Within BLYP, orthorhombic InGa$_3$P$_2$As$_2$ (No. 25) ((001) biaxial strain, ε = +0.5%) is found to have a hole eff. mass (directional harmonic avg.) of 0.116 mₑ.
Within GW (G0W0@PBE), CaMgS2 (R-3m) (on the lattice of SrMgS2) is found to have a calculated VBM–CBM gap of 4.51 eV.
clinocervantite (antimony tetroxide) (ε_[001] = -0.8%, uniaxial) was studied in GGA-PBEsol, where its lattice parameter along the a axis equals 12.06 Å, its unit-cell edge length b equals 4.889 Å, its c-axis lattice parameter equals 5.353 Å, its volumetric mass density equals 6.708 g/cc, its mean distance to the closest neighbouring atom equals 2.007 Å and its minimum first-shell coordination distance d$_{min}$ of Sb equals 1.987 Å. In experiments on SbO2 (C2/c), a = 12.057, b = 4.835, c = 5.384 Å (single crystal, single-crystal X-ray diffraction, on the paper's own axes). In experiments on unstrained SbO2 (phase not stated), the density is 6.47 g/cm³ (297 K).
TaN (P63/mmc) was studied in GGA-PBE, where its near-Fermi-level density of states (DOS, window half-width ≈ 0.2 eV) equals 0.259 states/eV per atom.
SiGeO4 (Cmmm) (on the lattice of TiGeO4) was studied in GGA-PBE (remark: doubtful), where its ε$_∞$ (isotropic average) equals 4.668 and its directionally averaged long-wavelength refractive index equals 2.160.
CsCl-type cesium iodide (external pressure of 8 GPa) was studied in r²SCAN, where its lattice parameter along the a axis equals 4.172 Å, its volumetric mass density equals 5.941 g/cc, its mean distance to the closest neighbouring atom equals 3.613 Å, its minimum first-shell coordination distance d$_{min}$ of Cs equals 3.613 Å, its longest Cs–neighbour distance in the first coordination sphere equals 3.613 Å and its relative volume change equals -26.06 %. In the lab, CsI (CsCl type (B2), Pm-3m) at ambient pressure shows a = 4.56 Å (298 K). In the lab, CsI (CsCl type, Pm-3m) at ambient pressure shows a density of 4.51 g/cm³.
tetragonal LiBGeO$_4$ (No. 82) ((001) biaxial strain, ε = -2.4%) was studied in r²SCAN+D3(BJ), where its E(ε) − E(0) equals 4.921 meV atom⁻¹ and its mean in-plane stress σ$_∥$ (positive = tensile) equals -3.338 GPa.
Sr2Ca2As2O (Imm2) was studied in GGA-PBEsol, where its compression modulus equals 53 GPa.